DFT results

At the r2SCAN level, AlCa2SbO6 (P21/c, No. 14) shows a G of 106 GPa and a modulus of elasticity in tension of 267 GPa.
According to HSEsol, MgAl2C2 (P42/nmc) has a V/N of 12.7 Å³/atom. Experiment gives MgAl2C2 (P-3m1) a volume of 11.49 Å³/atom (298 K, diffraction).
At the r2SCAN+rVV10 level, CdInAlGeN4 (Pc) shows a bulk modulus K of 173 GPa.
At the r2SCAN level, Zn2Sr4O (001) (P4/nmm, No. 129) shows a NH3 adsorption energy ΔE_ads in the molecular state from r2SCAN of -0.62 eV.
According to DD-RSH-CAM, NdTlS2 (R-3m, No. 166) (remark: 4f levels left out) has a calculated Eg^dir − Eg (DD-RSH-CAM) of 0.85 eV.
According to r2SCAN, Mg3Na6Ge4Se12 (P2, No. 3) has a calculated E_gap of 2.50 eV.
At the r2SCAN+rVV10 level, a neutral Se-site vacancy (V_Se) in defect chalcopyrite Al2ZnSe4 (selenium chemical potential at its upper limit) shows a formation enthalpy of 3.57 eV.
According to r2SCAN+U, RhVO4 (P21) has a bulk modulus K of 202 GPa.